monoclinic ordered Mg0.5Cd0.5Te0.25Se0.75 (C2); r2SCAN+rVV10; atomic volume 28.7 A^3/atom
orthorhombic Sc4TeS2 (Cmcm); r2SCAN; atomic volume 20.4 A^3/atom
CaPdCu (Imma); r2SCAN+rVV10; atomic volume 17.4 A^3/atom
Ba3ZnO4 (R-3c); r2SCAN+rVV10; atomic volume 18.4 A^3/atom
MgZr2Te4 (P-1); r2SCAN; atomic volume 28.4 A^3/atom
scheelite-type rubidium pertechnetate (I41/a); HSE06; atomic volume 19.6 A^3/atom; vs measured: volume = 18.70 Å³/atom (diffraction)
In2SnO5 (Cmcm); r2SCAN; atomic volume 14.1 A^3/atom
monoclinic GeAsTe3 (P21/m); r2SCAN+rVV10; atomic volume 28.7 A^3/atom
Aurivillius-phase lead bismuth niobate (Cmc21); r2SCAN; atomic volume 14.1 A^3/atom; vs measured: volume = 13.79 Å³/atom (diffraction)
rhombohedral calcium yttrium aluminate (R3m); r2SCAN; atomic volume 13.3 A^3/atom
Sc2BiO (P4/nmm); r2SCAN+rVV10; atomic volume 18.5 A^3/atom
orthorhombic zirconium monoboride (Cmcm); PBEsol; atomic volume 13.2 A^3/atom
triclinic RbTlS4 (P1); r2SCAN+rVV10; atomic volume 28.5 A^3/atom
hexagonal gallium monotelluride (P63/mmc); HSE06+D3; atomic volume 28.8 A^3/atom; vs measured: GaTe (C2/m): volume = 29.94 Å³/atom (diffraction)
Ag2Al2TeSe3 (C2); r2SCAN+rVV10; atomic volume 25.7 A^3/atom
rhombohedral Nb3W5 (R-3m); r2SCAN; atomic volume 16.5 A^3/atom
Nb2Mn (I4/mmm); r2SCAN; atomic volume 15.6 A^3/atom
trigonal CdGe2I6 (P-31m); r2SCAN+rVV10; atomic volume 35.7 A^3/atom
triclinic Hg8Zn3ReTe12 (P1); r2SCAN+rVV10; atomic volume 32.4 A^3/atom
Rb4LuBi(IO3)10 (C2); r2SCANh; atomic volume 17.1 A^3/atom
Tl2Te3 (Cc); r2SCAN+rVV10; atomic volume 35.0 A^3/atom; vs measured: volume = 32.91 Å³/atom (diffraction)
Sr15MgNb8O24N8 (Cm); r2SCAN; atomic volume 14.7 A^3/atom
orthorhombic Cu16Mo7O28(SeO4) (I222); r2SCANh; atomic volume 14.5 A^3/atom
tetragonal BaAg2SiSe4 (I-42m); r2SCAN+rVV10; atomic volume 25.8 A^3/atom